Simulation summary

With r2SCAN, we obtain for Al$_2$TaNbO$_8$ (Cm, #8) (ε$_{biax}$ = -3% in the (001) plane) a calculated smallest direct gap of 3.890 eV.
Calculations on Zr2WMoS8 (Pm) (+2% biaxial strain in the (001) plane) with GFN1-xTB (tight binding) (remark: doubtful: it relaxed to a cell whose proportions differ from the given one's by over 8%) yield a calculated band gap of 0.0 eV.
With PBEsol, we obtain for delta3-MoN (applied [0001]–[1$\bar{1}$00] shear of +2.25%) a mean distance to the nearest neighbour of 2.122 Å, a shortest distance from Mo to its first shell of neighbours of 2.097 Å and a longest distance from Mo to its first shell of neighbours of 2.237 Å.
With PBEsol, we obtain for NbVO$_5$ (Pnma, #62) (under biaxial strain of +3.6% in the (001) plane, other dimensions fixed) an energy relative to the unstrained cell of 33.74 meV/atom and a mean in-plane stress, positive in tension of 8.973 GPa.
In experiments on FeS (α, P-62c), the formation enthalpy is -95.1 kJ/mol, or -0.493 eV/atom. With r2SCAN, we obtain for FeS (P6$_3$/mmc, #194) (remark: doubtful: it includes the strain energy of another functional's geometry) a formation energy of -0.1 eV/atom.
With PBEsol, we obtain for a sheet of C (-3% biaxial strain in its plane) a mean distance to the nearest neighbour of 1.378 Å, a height between the outermost atoms of 0.000 Å, a shortest distance from C to its first shell of neighbours of 1.378 Å and a longest distance from C to its first shell of neighbours of 1.378 Å.
As measured, CoSi2 (Fm-3m) at ambient pressure has a volume of 12.87 Å³/atom (diffraction). Calculations on fluorite-type CoSi$_2$ (P = 12 GPa) with LDA yield a volume of 12 Å³/atom.
With PBE+D3(BJ), we obtain for Ga$_4$TeSe$_2$S (P3m1, #156) a calculated smallest direct gap of 0.617 eV.
With PBEsol, we obtain for Au$_8$S (Immm, #71) a volume of 19 Å³/atom.
Calculations on SrHfC4 (C2/m) with PET-OMat-S (machine-learned potential) yield a formation energy of 0.0 eV/atom.
Calculations on a nanosheet of Zr$_2$SnPtS$_8$ with GFN1-xTB (tight binding) yield a calculated smallest direct gap of 0.800 eV.
With LDA, we obtain for a nanosheet of NbSe$_2$ (biaxially strained in plane by +0.75%) a lowest optical phonon at the zone centre (negative if imaginary) of 130.5 cm⁻¹.